CuB2O4 (I-42d): theory against experiment

Lattice constant c: calculated: B3LYP 5.675 Å; r²SCAN 5.626 Å; RPBE 5.749 Å; BLYP 5.745 Å; r2SCAN0 5.596 Å; revPBE 5.733 Å; LDA 5.558 Å; r2SCAN+rVV10 5.609 Å; HSE06 5.628 Å; r2SCANh 5.612 Å; GGA-PBEsol 5.621 Å; PBE0 5.626 Å; HSE06+D3 5.594 Å; GGA-PBE 5.688 Å | measured: 5.644 Å (diffraction); 5.629 Å (single crystal, 298 K, single-crystal X-ray diffraction); 5.62 Å (tetragonal)
Density: calculated: r²SCAN 4.01 g/cm³; r2SCAN+U 4 g/cm³; r2SCAN+U+rVV10 4.03 g/cm³ | measured: 3.859 g/cm³ (298 K); 3.86 g/cm³ (powder)
Lattice constant a: calculated: GGA-PBEsol 11.48 Å; r2SCAN0 11.43 Å; HSE06 11.48 Å; PBE0 11.48 Å; BLYP 11.68 Å; revPBE+D3 11.55 Å; r2SCANh 11.46 Å; r²SCAN 11.48 Å; RPBE 11.69 Å; GGA-PBE 11.6 Å; LDA 11.37 Å; B3LYP 11.55 Å; revPBE 11.67 Å; r2SCAN+rVV10 11.46 Å | measured: 11.506 Å (diffraction); 11.528 Å (tetragonal); 11.484 Å (diffraction); 11.497 Å (single crystal, 298 K, single-crystal X-ray diffraction)
Volume: calculated: r2SCAN+U 8.85 Å³/atom; HSE06+D3 8.7 Å³/atom; revPBE+D3 8.99 Å³/atom; GGA-PBEsol 8.82 Å³/atom; PBE+D3 8.96 Å³/atom; GGA-PBE 9.1 Å³/atom; HSE06 8.83 Å³/atom; r2SCAN+D3 8.77 Å³/atom; r²SCAN 8.83 Å³/atom; PBE0 8.82 Å³/atom; BLYP 9.33 Å³/atom; r2SCAN+U+rVV10 8.79 Å³/atom; LDA 8.55 Å³/atom; r2SCAN+rVV10 8.77 Å³/atom | measured: 8.90 Å³/atom (diffraction); 8.82 Å³/atom (diffraction)
Band gap: calculated: HSEsol 3.69 eV; GGA-PBEsol 0.67 eV; r2SCAN0 5.38 eV; r2SCAN+D4 1.44 eV; BLYP 0.78 eV; r²SCAN 1.44 eV; r2SCAN+D3 1.44 eV; HSE06 3.75 eV; revPBE 0.83 eV; revPBE+D3 0.81 eV; PBE0 4.57 eV; LDA 0.47 eV; GGA-PBE 0.79 eV; r2SCAN+U+rVV10 2.08 eV | measured: 4.0 eV (optical gap, roughly, the edge of charge-transfer absorption, at an unstated temperature); 3.8 eV (optical gap, onset of charge-transfer absorption; weaker crystal-field absorption at 1.35-2.5 eV)
Static dielectric constant: calculated: HSE06+D3 5.69; GGA-PBEsol 7.89; LDA 8.53; BLYP 8.24; r2SCAN+D4, with HSE06's ε∞ 5.82; GGA-PBE 7.92; r2SCAN+rVV10, with HSE06's ε∞ 5.82; r2SCAN+D3, with HSE06's ε∞ 5.82; PBE0 5.77; B3LYP 6.06; HSEsol 5.68; revPBE+D3 7.7; HSE06 5.79; r2SCAN, with HSE06's ε∞ 5.87 | measured: 5.3 (tetragonal, ceramic, 293 K, terahertz time domain spectroscopy)